Rb2GeO3 (P21/c): theory against experiment

Volume: expt.: 19.72 Å³/atom (diffraction) | calculated: DFT (r2SCAN) 20.01 Å³/atom